First-principles data

GGA-PBE run on BaPbBiSbS6 (Cm) finished: average volume per atom = 27.1 Å^3/atom
PET-MAD-S 1.6 (machine-learned potential) run on yttrium scandium indium nitride (Y2ScInN4) (R3m, no. 160) finished: average volume per atom = 13.3 Å^3/atom
PET-OMat-S (machine-learned potential) run on titanium tantalum germanide (Ti2TaGe3) (P2/c, no. 13) finished: average volume per atom = 16.9 Å^3/atom
MACE-MPA-0 (machine-learned potential) run on Ti3CN2 (Immm) finished: average volume per atom = 9.7 Å^3/atom
GGA-PBEsol run on KYO2 (R-3m) finished: average volume per atom = 15.7 Å^3/atom
GGA-PBEsol run on B2AlAsSb2 (P3m1, no. 156) finished: average volume per atom = 19.5 Å^3/atom
PBE+U run on calcite-type zinc carbonate finished: average volume per atom = 9.8 Å^3/atom [expt.: volume 9.39 Å³/atom (diffraction)]
LDA run on Mg-Al compound MgAl (Pmma, no. 51) finished: average volume per atom = 18.7 Å^3/atom
GGA-PBEsol run on SrAlGeH (P3m1, no. 156) finished: average volume per atom = 18.7 Å^3/atom
PET-OMat-S (machine-learned potential) run on gallium indium arsenide (Ga4InAs5) (I-4, no. 82) finished: average volume per atom = 24.9 Å^3/atom
GGA-PBEsol run on TaSiC2 (R3m, no. 160) finished: average volume per atom = 12.2 Å^3/atom
EAM (force field) run on CoNi (R-3m) finished: average volume per atom = 11.0 Å^3/atom
PBE+D3(BJ) run on TaSnS4 (P2/m) finished: average volume per atom = 21.3 Å^3/atom
MACE-MPA-0 (machine-learned potential) run on cesium rubidium selenide (Cs3RbSe6) (Cm, no. 8) (remark: doubtful: it relaxed to a cell whose proportions differ from the given one's by over 8%) finished: average volume per atom = 40.4 Å^3/atom
r²SCAN run on Heusler Ru2TiSn (Fm-3m) finished: average volume per atom = 15.3 Å^3/atom
GGA-PBE run on beta-yttrium disilicate finished: average volume per atom = 13.3 Å^3/atom [expt.: volume 12.91 Å³/atom (100 K, diffraction)]